{"compound": "Ag2GaS3", "space_group": "Cc, monoclinic", "system": "(010) surface, thickness t = 12.0 Å", "method": "r²SCAN-L", "density of states within about 0.2 eV of the Fermi energy [states/eV per atom]": 0.708}
{"compound": "TiSnGe2O8", "space_group": "Immm", "method": "HSE06 hybrid DFT", "formation energy [eV/atom]": -2.07}
{"compound": "HfZrTiPd2Ni2As4", "space_group": "Pm", "system": "neutral Hf vacancy, 44-atom cell, from the pure elements", "method": "AM05", "remark": "doubtful: it includes the strain energy of another functional's geometry", "defect formation energy [eV]": 3.47}
{"compound": "TiRh6Al5", "space_group": "Cmmm, orthorhombic", "system": "V_Rh[0] (next to 7 Al and 1 Ti), relative to the pure elements, supercell of 36 atoms", "method": "rev-vdW-DF2", "remark": "doubtful: it includes the strain energy of another functional's geometry", "defect formation energy [eV]": 1.77}
{"compound": "BiInSe3", "space_group": "Pnma, orthorhombic", "system": "(100) surface, thickness t = 9.8 Å", "method": "HSE03+SOC", "calculated band gap [eV]": 1.26, "observed": "BiInSe3 (alloy, R-3m): band gap 0.85 eV (film, optical)"}
{"compound": "Li10N3Br", "space_group": "P-6m2, hexagonal", "method": "HSE06 hybrid DFT", "calculated maximum gap around the Fermi energy [eV]": 2.513, "calculated E_gap (HOMO-LUMO) [eV]": 2.513}
{"compound": "B2NP", "space_group": "P-4m2, tetragonal", "system": "(100) surface, thickness t = 13.0 Å", "method": "PET-OMat-S (machine-learned potential)", "specific surface energy [J/m²]": 1.04}
{"compound": "PtNiCu2", "space_group": "I4/mmm, tetragonal", "system": "V_Cu[0], cell size N_atoms = 32", "method": "HISS", "spin polarization near the Fermi level [%]": -7.21, "largest local spin magnetic moment μ_spin [μB]": 0.980}
{"compound": "Y2CBr2", "space_group": "R-3m, rhombohedral", "system": "free-standing 2D crystal, number of layers: 3", "method": "HSE06+D3", "valence band maximum below the vacuum level [eV]": 6.20}
{"compound": "ZrNiGa", "space_group": "P-62m, hexagonal", "system": "(10-10) surface, thickness t = 17.7 Å", "method": "DFT (PBEsol)", "specific surface energy [J/m²]": 2.35}
{"compound": "SrAgZnSi2", "space_group": "I-4m2", "method": "DFT (PBEsol)", "formation energy [eV/atom]": -0.37}
{"compound": "alpha-NaSbS2", "system": "(001) surface, thickness t = 5.7 Å", "method": "DFT-LDA", "calculated band gap [eV]": 1.11, "observed": "NaSbS2 (C2/c): optical gap 1.73 eV (at room temperature, by diffuse reflectance, on a powder)"}
{"compound": "IrGe2", "space_group": "Fm-3m, cubic", "system": "V_Ge[0], cell size N_atoms = 24", "method": "DFT-LDA", "density of states within about 0.4 eV of the Fermi energy [states/eV per atom]": 0.514}
{"compound": "Y5AgSe2S2", "space_group": "C2/m, monoclinic", "method": "v2-sregTM", "density of states within about 0.4 eV of the Fermi energy [states/eV per atom]": 0.497}
{"compound": "B2 CoSi", "method": "HSE06 hybrid DFT", "density of states within about 0.4 eV of the Fermi energy [states/eV per atom]": 0.104, "spin polarization near the Fermi level [%]": 43.59, "largest local spin magnetic moment μ_spin [μB]": 1.081}
{"compound": "VCr7", "space_group": "I4/mmm, tetragonal", "system": "(100) surface, thickness t = 4.0 Å", "method": "DFT (PBEsol)", "work function Φ [eV]": 4.73}
{"compound": "Mn7AsP3", "space_group": "P-6m2, hexagonal", "method": "DFT (PBEsol)", "atomic volume [Å³ per atom]": 11.9}
{"compound": "Cs2MnCl6", "space_group": "Fm-3m, cubic", "system": "(110) surface, thickness t = 3.6 Å", "method": "r2SCAN meta-GGA", "largest local spin magnetic moment μ_spin [μB]": 3.010}
{"compound": "RhPt2Zn", "space_group": "I4/mmm, tetragonal", "system": "V_Pt[0], cell size N_atoms = 32", "method": "r2SCAN meta-GGA", "density of states within about 0.4 eV of the Fermi energy [states/eV per atom]": 0.805, "spin polarization near the Fermi level [%]": 5.24, "largest local spin magnetic moment μ_spin [μB]": 0.612}
{"compound": "La3AuGa3Ge2", "space_group": "P-62m", "system": "(10-10) surface, 18.9 Å film", "method": "HISS", "work function Φ [eV]": 2.53}
{"compound": "ZnP2", "space_group": "Pna21, orthorhombic", "system": "Sn_P (site 1 of 2), site fraction 1/16", "method": "r²SCAN+rVV10", "remark": "doubtful", "net magnetic moment of the simulation cell (spin only) [μB]": 0.111, "largest local spin magnetic moment μ_spin [μB]": 0.018}
{"compound": "ScNi3B2", "space_group": "Imma, orthorhombic", "method": "HSE06 hybrid DFT", "density of states within about 0.4 eV of the Fermi energy [states/eV per atom]": 0.349}
{"compound": "BaPtP2", "space_group": "P2/m", "system": "neutral Pt-on-P antisite, 32-atom cell, from the pure elements", "method": "HSE06 hybrid DFT", "remark": "doubtful: it includes the strain energy of another functional's geometry", "defect formation energy [eV]": 1.13}
{"compound": "B20 RuSi", "system": "Cl_Si, site fraction 1/16", "method": "HSE06 hybrid DFT", "calculated maximum gap around the Fermi energy [eV]": 0.495, "calculated E_gap (HOMO-LUMO) [eV]": 0.000, "observed": "undoped RuSi (P213): band gap 0.31 eV (activated resistivity)"}